First-principles data

compound  space group  case  theory  remark  result  expt.
rock-salt ScN  Fm-3m  -  PBEsol  -  a-axis lattice constant 4.473 Å; density 4.377 g cm⁻³; nearest-neighbor distance averaged over all atoms 2.236 Å  a = 4.44 Å (diffraction), density 4.298 g/cm³ (X-ray)
Zr₂HfSiO₈  I4̄  -  MACE-MPA-0 (machine-learned potential)  -  lowest ω_opt(Γ) (< 0 if imaginary) 92.50 cm⁻¹  -
TiScCN  R3m  -  PET-MAD-S 1.6 (machine-learned potential)  -  formation energy -1.50 eV atom⁻¹  -
CuAu-I ordered GaInAs₂  -  -  PBE  -  a-axis lattice constant 4.210 Å; cell length c 5.998 Å; density 5.224 g cm⁻³; nearest-neighbor distance averaged over all atoms 2.552 Å  -
Mg2VO4  Fd-3m  spins ferromagnetic  LDA  doubtful: it includes the strain energy of another functional's geometry  formation energy -2.71 eV atom⁻¹  -
In4Ga3AlN8  Pm  +2% biaxial strain in the (001) plane, other dimensions held  PBE  -  hole effective mass (harmonic mean over directions) 0.181 m_e; strain energy 10.22 meV/atom; mean biaxial stress (tension positive) 5.947 GPa  -
SnZnS₂ (tin zinc sulfide)  Cm  -  MACE-MPA-0+D3(BJ) (machine-learned potential)  doubtful: it relaxed to a cell whose proportions differ from the given one's by over 8%  Hill-averaged shear modulus G_H 20.94 GPa; E_Hill 54.35 GPa; isotropic Poisson ratio (VRH) 0.297  -
B2 AlCo  Pm3̄m  under an applied pressure of 5 GPa  PBEsol  -  theoretical electronic band gap 0.00 eV  AlCo (Pm-3m) at ambient pressure: band gap 0 eV (metallic, no gap)